Computed values

Task: estimate the DFT-PBE result for Hf1 Mo1 N2 (space group P-3m1) (-1% biaxial strain parallel to (10-10)).
Answer: volume 10.9 Å³/atom

Task: estimate the DFT-PBE result for Ag5 Au1 Sn2 (space group Pmm2).
Answer: volume 19.4 Å³/atom

Q: What does DFT-PBEsol give for Ba4 O5 Pb1 (space group I4/mmm)?
A: The volume is 20.3 Å³/atom.

Task: estimate the DFT-PBE result for Ga2Al2SnO8 (space group C2/m).
Answer: volume 11.4 Å³/atom

Q: What does DFT-PBEsol give for ordered Sn0.5Si0.5O2 (space group I-4)?
A: The volume is 17.9 Å³/atom.

Q: What does vdW-DF2 give for S3 Sb2 (space group R-3m)?
A: The volume is 28.0 Å³/atom.
When S3 Sb2 (Pnma) is measured, the volume is 24.37 Å³/atom (diffraction).

Q: What does PBE+U give for Ca3 Fe1 Ge2 O8 (space group C2/c)?
A: The volume is 13.2 Å³/atom.

Task: estimate the CHGNet 0.3.0 (machine-learned potential) result for CoAu2Cu (space group C2/m).
Answer: volume 15.1 Å³/atom

Q: What does PET-MAD-S 1.6 (machine-learned potential) give for orthorhombic NaTaO3 (space group Pnma)?
A: The volume is 11.7 Å³/atom.
In the lab, it shows a volume of 11.74 Å³/atom (diffraction).

Q: What does DFT-PBE give for Cr1 N6 Ta5 (space group P-31m)?
A: The volume is 10.5 Å³/atom.

Q: What does MACE-MPA-0 (machine-learned potential) give for ordered Ca0.5Sr0.5TiO3 (space group Amm2)?
A: The volume is 12.2 Å³/atom.

Q: What does DFT-PBEsol give for AlTaO4 (space group Cmmm)?
A: The volume is 10.3 Å³/atom.
In the lab, AlTaO4 (C2/m) shows a volume of 11.73 Å³/atom (diffraction).

Task: estimate the DFT-r2SCAN result for Al1 Li1 Te2 (space group R3m).
Answer: volume 29.9 Å³/atom

Task: estimate the MACE-MPA-0 (machine-learned potential) result for ordered Mg0.25Cd0.25Zn0.5O (space group Pm) (-1% strain applied along the [001] axis).
Answer: volume 13.3 Å³/atom

Task: estimate the PET-OMat-S (machine-learned potential) result for Na1 O4 V1 Y1 (space group I4mm).
Answer: volume 12.2 Å³/atom

Task: estimate the DFT (LDA) result for Cl6 K2 Te1 (space group Fm-3m).
Answer: volume 25.7 Å³/atom
In the lab, it shows a volume of 28.96 Å³/atom (diffraction).

Q: What does DFT-PBEsol give for ordered In0.5Ga0.5N (space group Cm) (-4.5% strain applied along the [001] axis)?
A: The volume is 13.1 Å³/atom.

Q: What does PET-OMat-S (machine-learned potential) give for WP (space group P63/mmc) (at 2.5 GPa, started as NiAs type)?
A: The volume is 14.5 Å³/atom.
In experiments on WP (Pnma) at ambient pressure, the volume is 14.39 Å³/atom (diffraction).

Q: What does DFT-PBE give for Ba1 Mn1 S3 (space group P63/mmc) (magnetic ordering: ferromagnetic)?
A: The volume is 22.4 Å³/atom.

Task: estimate the DFT (LDA) result for AuGaOTe (space group R3m) (at 2 GPa).
Answer: volume 17.2 Å³/atom

Task: estimate the DFT-PBEsol result for Li3As (space group P63/mmc).
Answer: volume 15.7 Å³/atom
In the lab, it shows a volume of 16.27 Å³/atom (diffraction).

Task: estimate the DFT-PBE result for wurtzite AlN (at p = 6 GPa).
Answer: volume 10.4 Å³/atom
In experiments on AlN (P63mc) at ambient pressure, the volume is 10.43 Å³/atom (diffraction).

Q: What does PBE+D3(BJ) give for Cd1 Se5 (space group Pmn21)?
A: The volume is 31.9 Å³/atom.

Q: What does DFT-PBE give for N1 V1 (space group P63mc) (at p = 8 GPa)?
A: The volume is 10.3 Å³/atom.
Experiment gives N1 V1 (Fm-3m) at ambient pressure a volume of 8.79 Å³/atom (diffraction).

Q: What does EAM (force field) give for Fe1 Ni2 Pt3 (space group Pmmm)?
A: The volume is 12.7 Å³/atom.

Q: What does DFT-PBEsol give for Ge2 Si2 V3 W1 (space group Pm)?
A: The volume is 13.9 Å³/atom.

Q: What does DFT-r2SCAN give for ordered Cd0.4Mg0.4Zn0.2Te (space group R3m)?
A: The volume is 33.3 Å³/atom.

Q: What does PET-OMat-S (machine-learned potential) give for diamond cubic Si (space group Fd-3m)?
A: The volume is 20.4 Å³/atom.
As measured, it has a volume of 20.02 Å³/atom (298 K, diffraction).

Q: What does PBE+D4 give for Br1 N1 Sr2 (space group R-3m)?
A: The volume is 24.5 Å³/atom.
Experimentally, it has a volume of 24.37 Å³/atom (diffraction).

Task: estimate the DFT-PBEsol result for ordered K0.5Li0.5TaO3 (space group R32) (at p = 4 GPa).
Answer: volume 11.6 Å³/atom

Q: What does PET-MAD-S 1.6 (machine-learned potential) give for Se5 Ta1 V1 (space group C2/m)?
A: The volume is 31.7 Å³/atom.

Q: What does DFT-r2SCAN give for ordered In0.5Al1.5O3 (space group R3)?
A: The volume is 9.4 Å³/atom.